First-principles data

| crystal | symmetry | system | measured | functional | remark | calculated band gap [eV] |
|---|---|---|---|---|---|---|
| Y$_{2}$ScAlN$_{4}$(11$\bar{2}$0) | R3m | 8.1 Å film | - | DFT-LDA | - | 0.47 |
| In | I4/mmm | (100) surface, 10.1 Å film | bulk In (I4/mmm): band gap = 0 eV (a metal, no gap) | r2SCAN meta-GGA | - | 0.00 |
| Co2Al5 | C2/m | (110) surface, 10.4 Å film | - | DFT (PBE) | - | 0.00 |
| PdPtTeSeS2 | - | sheet | - | DFT (PBE) | - | 1.20 |
| cadmium metastannate (CdSnO$_{3}$) | - | (0001)-oriented slab, about 15 Å thick (on the ordered crystal's own axes), with Zn for the outermost Cd | - | WC | - | 1.55 |
| zinc oxide (ZnO) | - | (10$\bar{1}$0) surface, 8.4 Å film | bulk ZnO (wurtzite, P63mc): band gap = 3.2 eV | DFT (PBE) | - | 1.07 |
| chalcopyrite copper indium sulfide | I$\bar{4}$2d | - | band gap = 1.5 eV (optical absorption and thermoreflectance) | DFT (PBEsol) | doubtful: the gap is so narrow that the bands may be crossed or inverted | 0.02 |
| rutile HfO2 | P42/mnm | (001) surface, 11.2 Å film | bulk HfO2 (phase not stated): band gap = 5.8 eV (approximate) | DFT-LDA | - | 3.40 |
| ordered InAs$_{0.6}$Sb$_{0.4}$(100) | I$\bar{4}$m2 | 8.9 Å film | InAs0.6Sb0.4 (random alloy without CuPt ordering, F-43m): band gap = 0.12 eV (film, 13 K, photoluminescence) | r2SCAN meta-GGA | - | 0.88 |
| Th4AsP3 | Im-3m | - | - | r2SCAN meta-GGA | - | 0.00 |
| RhCo(10$\bar{1}$0) | P6$_{3}$/mmc | 6.8 Å film | - | vdW-DF2 | - | 0.00 |
| ordered Na$_{0.5}$Li$_{0.5}$Cl(11$\bar{2}$0) | R$\bar{3}$m | 5.6 Å film | - | HSE06@PBE | - | 5.61 |
| ordered In$_{0.5}$Al$_{0.5}$N(110) | I$\bar{4}$2d | 10.0 Å film | In0.5Al0.5N (alloy, wurtzite, P63mc): optical gap = 2.56 eV (film, sputtered on sapphire, degenerate n-type 10^20-10^21 cm-3, Burstein-Moss shifted) | HSE06@PBE | - | 2.09 |
| Cs2NaGaCl6 | R-3m | - | - | HSE06@PBE | - | 4.67 |
| Hf$_{2}$ZrTiS$_{8}$ | P2/m | - | - | HSE06 hybrid DFT | - | 1.36 |
| SnSb2Te4 | R-3m | sheet, 2 layers | - | r2SCAN meta-GGA | - | 0.46 |
| Zn$_{3}$S$_{2}$Se(100) | Imm2 | 5.7 Å film | - | HSE06@PBE | - | 3.32 |
| Fe3Ni2 | Immm | - | - | vdW-DF-cx | - | 0.00 |
| zinc-blende magnesium telluride(110) | - | 6.9 Å film | bulk MgTe (F-43m): band gap = 3.6 eV | r2SCAN meta-GGA | - | 2.73 |
| CaY$_{2}$Te$_{4}$ | P2/m | - | - | PW91 | - | 0.50 |
| Zn$_{5}$S$_{2}$Se$_{2}$Te(100) | Imm2 | 8.0 Å film | - | DFT (PBE) | - | 1.86 |
| potassium chloride (KCl) | - | (110)-oriented slab, about 11 Å thick, with Ag for the outermost K | - | DFT (PBE) | - | 2.30 |
| diyttrium carbide electride(11$\bar{2}$0) | - | 5.3 Å film | bulk Y2C (R-3m): band gap = 0 eV (metallic, no gap) | DFT (PBEsol) | - | 0.00 |
| Hf$_{2}$ZrSe$_{6}$ | C2/m | - | - | vdW-DF-cx | doubtful: the gap is so narrow that the bands may be crossed or inverted | 0.14 |
| lithium hydroxide (LiOH) | P4/nmm | - | - | r2SCAN+D3(BJ) | - | 5.04 |
| α-PbO2-type germanium dioxide | - | - | GeO2 (rutile, P42/mnm): band gap = 4.68 eV | HSE06@PBE | - | 3.19 |
| YSc$_{3}$Al$_{2}$N$_{6}$ | Pmm2 | - | - | RPBE | - | 0.51 |
| LiAuO(100) | I4/mmm | 4.6 Å film | - | r2SCAN+SOC | - | 0.00 |
| Ag2S | Cmcm | (100) surface, 4.6 Å film | bulk Ag2S (P21/c): band gap = 1.03 eV | DFT (PBE) | - | 2.21 |
| trigonal Te | P3121 | (0001) surface, 17.9 Å film | bulk Te (hexagonal, P3121): band gap = 0.33 eV | HSE06 hybrid DFT | - | 0.00 |
| GeHf$_{5}$N$_{8}$ | Pm | - | - | r2SCAN meta-GGA | - | 1.59 |
| TaWSi$_{4}$ | - | (010)-oriented slab, about 8 Å thick ({001} on the underlying tetragonal axes) | - | r2SCAN meta-GGA | - | 0.00 |